Simulation summary

compound & symmetry & system & lab value & functional & mean atomic volume [Å³/atom] \\
\hline
GaHO$_{2}$ & Pa$\bar{3}$, cubic & - & GaHO2 (Pnma): volume 8.21 Å³/atom (303 K, diffraction) & DFT (PBE) & 7.8 \\
fluorite cadmium fluoride & - & - & volume 13.03 Å³/atom (diffraction) & DFT (PBE) & 13.8 \\
AgCuAuSn & F-43m & - & - & DFT (PBEsol) & 17.1 \\
C40 niobium disilicide & - & - & volume 14.60 Å³/atom (diffraction) & DFT (PBEsol) & 14.4 \\
zinc phosphide (Zn$_{3}$P$_{2}$) & Ia$\bar{3}$, cubic & +2% isotropic strain within the (001) plane & unstrained Zn3P2 (P42/nmc): volume 18.59 Å³/atom (diffraction) & DFT (PBE) & 19.2 \\
ordered Hf$_{0.5}$Zr$_{0.5}$O$_{2}$ & I4$_{1}$/a, tetragonal & -1% [001] uniaxial strain & - & DFT (PBE) & 11.3 \\
indium (In) & P6$_{3}$/mmc, hexagonal & - & In (I4/mmm): volume 26.02 Å³/atom (diffraction) & DFT-LDA & 24.6 \\
ordered ZrNiGe$_{1.5}$Si$_{0.5}$ & Pm, monoclinic & - & - & DFT-LDA & 14.9 \\
Ag$_{2}$In & Cm, monoclinic & -1.2% isotropic strain within the (001) plane & - & DFT-LDA & 17.8 \\
S$_{4}$SnTa & P2/m, monoclinic & - & - & rev-vdW-DF2 & 22.1 \\
L12 Mg3In & Pm-3m & - & - & DFT (PBE) & 22.8 \\
B$_{3}$N$_{2}$P & C2/m, monoclinic & - & - & DFT-LDA & 10.4 \\
GeNi$_{3}$Si$_{2}$Ta$_{3}$ & P$\bar{6}$2m, hexagonal & pressurized to 12 GPa & - & DFT-LDA & 12.6 \\
NiW & R$\bar{3}$m, rhombohedral & - & - & PET-OMat-S (machine-learned potential) & 13.8 \\
AgAl$_{4}$Cu$_{2}$Ni & Pmmm, orthorhombic & +3% isotropic strain within the (001) plane & - & DFT (PBE) & 14.0 \\
zirconium carbide (ZrC) & P6$_{3}$/mmc, hexagonal & NiAs-type input structure & ZrC (Fm-3m): volume 12.98 Å³/atom (298 K, diffraction) & PET-OMat-S (machine-learned potential) & 13.8 \\
InGa7P5As3 & Cm & +2% uniaxial strain along [010] & - & DFT (PBE) & 22.8 \\
CN$_{4}$Ti$_{5}$ & C2/m, monoclinic & - & - & GFN1-xTB (tight binding) & 9.3 \\
Cu$_{2}$MgO$_{3}$ & P3m1, trigonal & pressurized to 16 GPa & Cu2MgO3 (Pmmn) at ambient pressure: volume 9.94 Å³/atom (diffraction) & DFT (PBEsol) & 10.3 \\
Hf$_{2}$N$_{2}$S & P6$_{3}$/mmc, hexagonal & -1.5% isotropic strain within the (0001) plane & - & DFT (PBEsol) & 13.6 \\
AlGaInP$_{3}$ & P3m1, trigonal & +2% isotropic strain within the (0001) plane & - & DFT (PBEsol) & 22.6 \\
ordered PtGe$_{0.5}$Si$_{0.5}$ & Pmc2$_{1}$, orthorhombic & - & - & PET-OMAD-S (machine-learned potential) & 15.5 \\
NbSbTe$_{4}$ & P$\bar{6}$m2, hexagonal & -1.2% [1$\bar{1}$00] uniaxial strain & - & PBE+D3(BJ) & 27.5 \\
Ge$_{6}$Nb$_{5}$Ti$_{5}$ & Amm2, orthorhombic & +1.2% [100] uniaxial strain & - & CHGNet 0.3.0 (machine-learned potential) & 17.1 \\
ordered NaTa$_{0.5}$Nb$_{0.5}$O$_{3}$ & R3, rhombohedral & - & - & DFT (PBEsol) & 11.9 \\
ordered Cd$_{0.5}$Zn$_{0.5}$S & P3m1, trigonal & +2% [0001] uniaxial strain & - & AM05 & 22.7 \\
Al$_{5}$Nb & P6$_{3}$22, hexagonal & - & - & LAK & 16.2 \\
BaSrReSnO6 & P3m1 & - & - & DFT (PBE) & 21.0 \\
AlB2As3 & P3m1 & - & - & DFT-LDA & 16.1 \\
Sc2AlN3 & Immm & - & - & DFT (r2SCAN) & 10.5 \\
HgPbPt$_{10}$Si$_{2}$ & Pmmm, orthorhombic & -1% isotropic strain within the (100) plane & - & PET-OMat-S (machine-learned potential) & 16.5 \\
CoCuSn8 & C222 & - & - & optB86b-vdW & 23.1 \\